rhombohedral BeHf$_4$N$_5$ (space group R3m, #160) by r2SCAN -> formation energy -1.71 eV/atom
tetragonal Fe$_3$As (space group I$\bar{4}$, #82) by r2SCAN -> net magnetic moment 2.03 μB/atom
Cs2TlBiF6 (space group Fm-3m) by r2SCAN -> density 5.62 g/cm³, cohesive energy 3.70 eV/atom
Mn2SbI (space group P4mm) by r2SCAN+rVV10 -> formation energy -0.18 eV/atom
cubic MoSCl (space group F$\bar{4}$3m, #216) by HSE06+D3 -> computed least direct gap 1.91 eV, density 5.01 g/cm³, energy above competing phases -25 meV/atom
rhombohedral ScOCl (space group R$\bar{3}$m, #166) by r2SCAN+rVV10 -> net magnetic moment 0.00 μB/atom
TaOs6Ir3 (space group P21/m) by PBE -> net magnetic moment 0.00 μB/atom
CuGa (space group Pm-3m) by r2SCAN+rVV10 -> top edge of the filled d states -3.02 eV
trigonal Li$_2$LuAsS (space group P3m1, #156) by r2SCAN -> formation energy -1.50 eV/atom
tetragonal Rb$_4$RhO$_4$ (space group I4/m, #87) by r2SCAN -> density 4.49 g/cm³, energy above competing phases -69 meV/atom, cohesive energy 3.47 eV/atom
cubic Cs$_2$RbScBr$_6$ (space group Fm$\bar{3}$m, #225) by r2SCAN+rVV10 -> bulk modulus 18 GPa
tetragonal CaBe$_2$Si$_2$ (space group I4/mmm, #139) by r2SCAN -> bulk modulus 83 GPa
monoclinic NiWO$_4$ (space group P2/c, #13) by r2SCAN+U -> density 7.91 g/cm³, energy above competing phases -62 meV/atom
monoclinic PtI$_3$Cl (space group Cc, #9) by r2SCAN+rVV10 -> density 6.22 g/cm³, energy above competing phases 64 meV/atom, cohesive energy 2.60 eV/atom
Th3SbN3F3 (space group R3m) by HSE06 -> computed least direct gap 1.33 eV
α-MoCl$_3$ by r2SCAN+D4 -> largest atomic moment 1.66 μB, magnetisation 0.00 T, lead of parallel spins over the best other order -209 meV per magnetic atom
orthorhombic LiMnAs (space group Pnma, #62) by r2SCAN+rVV10 -> largest atomic moment 3.89 μB, magnetisation 0.00 T, lead of parallel spins over the best other order -400 meV per magnetic atom; vs experiment: LiMnAs (P4/nmm): ordered moment = 3.72 μB (for Mn, at 1.6 K, by neutron diffraction, on a powder)
orthorhombic MnAl$_2$O$_4$ (space group Imma, #74) by r2SCAN+U+rVV10 -> net magnetic moment 0.00 μB/atom
ReOsB4 (space group Pmma) by PBE -> net magnetic moment 0.00 μB/atom
La2GeBr2 (space group R-3m) by r2SCAN+D4 -> net magnetic moment 0.00 μB/atom
Ag2AuCl4 (space group Cmmm) by r2SCAN+rVV10 -> density 5.81 g/cm³, cohesive energy 2.74 eV/atom, states at Fermi level 0.13 per eV per atom
tetragonal SrTc$_2$As$_2$ (space group I4/mmm, #139) by r2SCAN+rVV10 -> formation energy -0.57 eV/atom
trigonal BiCuP$_2$Se$_6$ (space group P$\bar{3}$1c, #163) by r2SCAN+rVV10 -> mass that the first step gives off as Se 4.9 %
hexagonal W$_2$Si$_2$CN$_4$ (space group P6$_3$/mmc, #194) by PBE -> net magnetic moment 0.00 μB/atom